First-principles data

DFT (r2SCAN) run on rock-salt GeS (Fm-3m) finished: cell volume per atom = 19.5 Å^3/atom [lab value: GeS (Pnma): volume = 20.54 Å³/atom (diffraction)]
DFT-PBEsol run on SnSi2Ge3 (P3m1), -0.5% biaxial strain in the (0001) plane finished: cell volume per atom = 23.5 Å^3/atom
PET-MAD-S 1.6+D3(BJ) (machine-learned potential) run on BaSrZr2O6 (Pmm2) finished: cell volume per atom = 14.4 Å^3/atom
MACE-MPA-0+D3(BJ) (machine-learned potential) run on ordered W0.5Mo0.5SSe (P-6m2) finished: compression modulus = 61 GPa
hybrid DFT (HSE06) run on KNa2LiO2 (I4mm) finished: calculated minimum vertical band gap = 3.203 eV
SevenNet-l3i5 (machine-learned potential) run on Bi4IO4P (C2/m), +1% biaxial strain in the (010) plane finished: cell volume per atom = 20.8 Å^3/atom
DFT-PBE run on scheelite GeHfO4 finished: conduction-band effective mass = 0.75 m0
PET-MAD-S 1.6 (machine-learned potential) run on AsPSnZn (I212121) finished: compression modulus = 62 GPa
PBE+U run on Gd2Rh3Al9 (Cmcm) finished: formation energy = -0.81 eV per atom
rev-vdW-DF2 run on InB7N8 (Amm2) finished: distance from N to its farthest first-shell neighbor = 1.572 Å
MACE-MPA-0 (machine-learned potential) run on GeIn2S2Te2 (I-4m2) finished: cell volume per atom = 26.6 Å^3/atom
DFT-PBEsol run on AlBiO4 (P3221) finished: conduction-band effective mass = 0.45 m0
SevenNet-l3i5 (machine-learned potential) run on Pb2GeSiO8 (Pmmm) finished: formation energy = -1.31 eV per atom
hybrid DFT (HSE06) run on BIBO (B3BiO6), -2.4% uniaxial strain along [001], other dimensions held finished: calculated bandgap energy = 5.28 eV [lab value: unstrained B3BiO6 (C2): band gap = 4.55 eV (single crystal)]
DFT-PBE run on ordered In1.5Al0.5O3 (Cm) finished: cell volume per atom = 13.3 Å^3/atom
DFT-PBEsol run on Zr4Nb2C3N3 (P-3m1) finished: unit-cell parameter a = 3.213 Å, c = 15.76 Å, mass per unit volume = 7.411 g/cm³, ⟨d_NN⟩ = 2.257 Å, smallest first-neighbour distance of carbon = 2.214 Å, distance from C to its farthest first-shell neighbor = 2.284 Å
DFT (LDA) run on TlBiO3 (Pbcm) finished: calculated bandgap energy = 0.00 eV
Tersoff (force field) run on Ge3Si (P-6m2) finished: cell volume per atom = 21.9 Å^3/atom
DFT (r2SCAN) run on ordered Cd0.5Hg0.5S (Cm), +1% uniaxial strain along [100], other dimensions held finished: ⟨d_NN⟩ = 2.561 Å, smallest first-neighbour distance of cadmium = 2.555 Å, distance from Cd to its farthest first-shell neighbor = 2.564 Å
HSE03 run on CuGaS6Ti2 (P4/mmm) finished: calculated bandgap energy = 0.00 eV
DFT-PBE run on I2Mn, nanosheet, +2% uniaxial strain along a shortest lattice vector finished: IP = 5.39 eV
MACE-MPA-0 (machine-learned potential) run on SmY (P63/mmc) (remark: not the ground state) finished: formation energy = -0.01 eV per atom
DFT-PBE run on RuTi (Pm-3m), on the lattice of ZrRu finished: ⟨d_NN⟩ = 2.832 Å, average distance from the Ti site to its 8 nearest neighbors = 2.832 Å
DFT-PBEsol run on brannerite-type MnO6V2, -1% biaxial strain in the (010) plane finished: cell volume per atom = 10.7 Å^3/atom [lab value: unstrained MnO6V2 (C2/m): volume = 11.39 Å³/atom (diffraction)]